First-principles data

CdS₂Sn [R-3m]; PBE; cell volume per atom: 23.2 Å³/atom
C₄Mo₃Nb₃ [P4mm], at p = 7.5 GPa; r2SCAN; cell volume per atom: 12.0 Å³/atom
rock salt germanium(II) sulfide [Fm-3m]; r2SCAN; cell volume per atom: 19.6 Å³/atom [experiment: GeS (Pnma): volume 20.54 Å³/atom (diffraction)]
gallium(III) phosphide [R-3m]; PBEsol; cell volume per atom: 20.2 Å³/atom [experiment: GaP (F-43m): volume 20.24 Å³/atom (diffraction)]